DFT results

## V2O5 (Pnma), (001) surface, ending in half a plane of O over O, O, V, 2 O, V, V, 2 O, V, O, O, 2 O and O, from the bulk band edges
r²SCAN+rVV10 results
VBM depth below vacuum: 9.08 eV

## D03 AlCu₃, Al_Cu–Cu_Al double antisite, charge: 0
DFT-r2SCAN results
formation energy of a close antisite pair: 0.34 eV

## tellurium (R-3m, rhombohedral)
r²SCAN+rVV10 results
formation energy from the elements: 0.09 eV/atom
expt.: Te (amorphous): formation enthalpy 0.117 eV/atom (298 K, relative to crystalline Te)

## argutite (germanium dioxide), Sb replacing Ge complexed with Sb replacing Ge
DFT-HSE06 results
remark: shallow levels aren't counted
q (only stable state): 2 e

## La₃Ir₀.₇₅Ta₀.₂₅O₇ (Cmcm, orthorhombic), chemically disordered alloy
DFT-r2SCAN results
average sphere-integrated spin moment magnitude per Ir atom: 0.79 Bohr magnetons
average sphere-integrated spin moment magnitude per O atom: 0.06 Bohr magnetons

## PrNaO₂ (I4₁/amd, tetragonal), C replacing O
r²SCAN with HSE06 band edges results
remark: further charges may be stable
zero-phonon line (ZPL) for hole capture at q = +3: 2.77 eV
Franck-Condon shift dFC for capture of a hole by a center of charge +3: 0.84 eV
mean phonon energy ħω for hole capture at q = +3: 62 meV
lower-bound Huang-Rhys factor for capture of a hole by the defect with charge +3: 13.4
classical activation barrier to radiationless hole capture at a centre of charge +3: 1.12 eV
peak emission energy Eem for hole capture at charge +3 (if radiative): 1.93 eV

## TaInSr₂O₆ (31-1) (C2/m, monoclinic), terminated by O over O and O
DFT-r2SCAN results
outward shift δz of outer O atoms with respect to mid-slab: -0.18 Å

## indium nitride, Mg replacing In
r²SCAN with HSE06 band edges results
(0/−1) charge transition level above the VBM: 0.04 eV
(0/−1) charge transition level below the CBM: 0.63 eV
expt.: InN (P63mc): defect level above the valence band 60 meV (for Mg, acceptor, approximate, photoluminescence); InN (wurtzite, P63mc): defect level above the valence band 60 meV, or 0.06 eV (for Mg, acceptor activation energy)

## orthorhombic-I hafnium oxide (001), terminated by O over O and Hf
DFT-r2SCAN results
position of filled surface states above the valence band edge: 0.68 eV
directionally averaged tensile surface stress: 0.2 N/m

## monoclinic calcium gallate, O monovacancy, site 4e at 0.03 0.53 0.82
r²SCAN with HSE06 band edges results
remark: further charges may be stable
emission FWHM at 300 K for electron capture in charge state +1: 0.72 eV

## CuPt-ordered GaInSb₂, neutral Sb monovacancy, site 3a at 0 0 0.62, Sb-rich
r²SCAN+rVV10 results
ΔEf without atomic relaxation: 3.22 eV

## Bi₃SbGeTe₇ (P-3m1, trigonal), chemically disordered alloy
r²SCAN+rVV10 results
formation energy from the elements: -0.20 eV/atom

## LaVP₂O₈ (100) (C2, monoclinic), terminated by O over O
r²SCAN+U results
outward shift δz of outer O atoms with respect to mid-slab: 0.08 Å

## Ti2O(PO4)2 (P-1), Cl on O's site, site 2i at 0.13 0.78 0.98, in the growth that favours it most
r²SCAN with HSE06 band edges results
remark: further charges may be stable
defect formation energy E^f for a mid-gap Fermi level: -0.08 eV

## monoclinic GeP (C2/m), Si on P's site, site 4i at 0.34 0 0.32
DD-RSH-CAM results
(0/−1) charge transition level above the VBM: 0.04 eV
(0/−1) charge transition level below the CBM: 1.09 eV

## La3AgSiS7 (P63), (10-11) surface, ending in S over half a plane of S, Ag, La (out of LaS) and La2S2, from the bulk band edges
DFT-r2SCAN results
conduction band minimum below the vacuum level: 3.54 eV

## Sr5(PO4)3F (P63/m)
DFT-r2SCAN results
average volume per atom: 14.2 Å^3/atom
expt.: volume 14.05 Å³/atom (diffraction)

## Ta₃In₂Cl₉ (C2/m, monoclinic), Ta monovacancy, site 8j at 0.13 0.4 0.14, in the growth that favours it most
r²SCAN+rVV10 with HSE06 band edges results
remark: further charges may be stable
defect formation energy E^f for a mid-gap Fermi level: 2.16 eV

## Ti3IrPtIn3 (P-6), (11-20) surface, ending in IrPt over Ti
DFT-r2SCAN results
WF: 4.96 eV

## lithium tantalate (Pnma, orthorhombic), Mg replacing Li, in the growth that favours it most
r²SCAN with HSE06 band edges results
remark: further charges may be stable
defect formation energy E^f for a mid-gap Fermi level: -1.36 eV

## In₂TeSe₂ (I4₁md, tetragonal), F replacing Se, in the growth that favours it most
r²SCAN+rVV10 with HSE06 band edges results
formation energy in the +1 charge state with the Fermi level at the valence band maximum: -0.03 eV
formation energy in the -1 charge state with the Fermi level at the valence band maximum: 2.56 eV

## Bi₂PbPo₄ (R-3m, rhombohedral)
r²SCAN+rVV10 results
single-layer electron affinity: 4.32 eV
layer thickness between outermost atomic planes: 11.67 Å
strain ε of the layer when freed from the bulk: -0.9 %
interlayer spacing in the crystal: 14.27 Å
shortest interlayer contact: 3.76 Å

## Ca3N2 (R-3c), Co on Ca's site
r²SCAN with HSE06 band edges results
zero-phonon line (ZPL) for hole capture at q = 0: 1.05 eV
Franck-Condon shift dFC for capture of a hole by a center of charge 0: 0.58 eV
mean phonon energy ħω for hole capture at q = 0: 26 meV
lower-bound Huang-Rhys factor for capture of a hole by the defect with charge 0: 22.2
classical activation barrier to radiationless hole capture at a centre of charge 0: 0.10 eV
peak emission energy Eem for hole capture at charge 0 (if radiative): 0.47 eV

## CdGaSbS (R3m), Li on Cd's site
DFT-HSE06 results
(0/−1) charge transition level above the VBM: 0.03 eV
(0/−1) charge transition level below the CBM: 0.88 eV

## chalcopyrite BeSiP₂, antisite Si on the P sublattice, in the growth that favours it most
r²SCAN with HSE06 band edges results
formation energy in the +1 charge state with the Fermi level at the valence band maximum: 1.67 eV
formation energy in the 0 charge state with the Fermi level at the valence band maximum: 1.49 eV
formation energy in the -1 charge state with the Fermi level at the valence band maximum: 2.35 eV

## baddeleyite (zirconia), Hf replacing Zr complexed with the F interstitial
DFT-HSE06 results
remark: Hf_Zr–F_i can rearrange into a lower defect; F_i can rearrange into a lower defect
pair binding energy (positive means attraction) for Fermi energy at mid-gap: 0.00 eV
pair binding energy (positive means attraction) for Fermi energy at the conduction band edge: 0.00 eV

## huntite-type samarium ferroborate (01-12), terminated by a half-occupied layer of O over FeB, a half-occupied layer of O and O
r²SCAN+U results
outward shift δz of outer O atoms with respect to mid-slab: -0.30 Å

## Zn₃MgS₄ (P-43m, cubic), neutral S monovacancy, S-rich
DFT-r2SCAN results
ΔEf without atomic relaxation: 4.64 eV
total magnetic moment change ΔM: 0.0 Bohr magnetons

## silver indium telluride (I-42d, tetragonal), In interstitial
DFT-HSE06 results
(+1/0) charge transition level above the VBM: 0.99 eV
(+1/0) charge transition level below the CBM: 0.00 eV

## CuBSeS (Cc, monoclinic), Tb replacing Cu
DFT-HSE06 results
remark: further charges may be stable; 4f levels left out
(+2/0) charge transition level above the VBM: 1.42 eV
(+2/0) charge transition level below the CBM: 0.95 eV

## orthorhombic Cu₈SiSe₆, Si monovacancy
r²SCAN with HSE06 band edges results
remark: By its imaginary polar vibration the perfect crystal would distort at 0 K, and these numbers are for the undistorted form
number of unpaired spins in charge state +2: 0.00
number of unpaired spins in charge state -2: 0.00
number of unpaired spins in charge state -3: 1

## molybdenite (molybdenum disulfide) (P6₃/mmc, hexagonal), F replacing S complexed with W replacing Mo
DFT-HSE06 results
pair binding energy (positive means attraction) for Fermi energy at the valence band edge: -0.06 eV
pair binding energy (positive means attraction) for Fermi energy at mid-gap: -0.02 eV
pair binding energy (positive means attraction) for Fermi energy at the conduction band edge: -0.04 eV
pair binding energy (positive means attraction) for neutral defects: -0.02 eV